DFT results

crystal, symmetry, method, result, measured
D022 Al3Ti, -, BLYP, volume per atom 16.4 Å³/atom, -
As2Na2OTi2, I4/mmm, r²SCAN+rVV10, E_f -1.45 eV atom⁻¹, -
Ba3O9Sb2Zn, P63/mmc, r²SCAN0, calculated direct band gap 5.65 eV, -
cubic Heusler GaMnNi2, -, DFT (r2SCAN), volume per atom 12.0 Å³/atom, -
beta-Ga2O3, C2/m, r²SCAN+rVV10, stiffness matrix element C33 359 GPa; stiffness matrix element C44 57.5 GPa; stiffness matrix element C66 98.9 GPa, -
CdCl2-type Cl2Fe, -, r²SCANh, lattice parameter along the a axis 3.586 Å; c-axis lattice parameter 18.257 Å, "a = 3.593, c = 17.6 Å (CdCl2 type, 298 K)"
wurtzite-stannite CdCu2GeS4, -, AM05, lattice parameter along the a axis 7.651 Å; b 6.511 Å; c-axis lattice parameter 6.254 Å, "a = 7.702, b = 6.549, c = 6.293 Å (orthorhombic wurtzite-like, diffraction, on the paper's own axes)"
NaMgF3, Pnma, DFT (PBEsol), volume per atom 11.3 Å³/atom, "volume = 11.15 Å³/atom (4 K, diffraction)"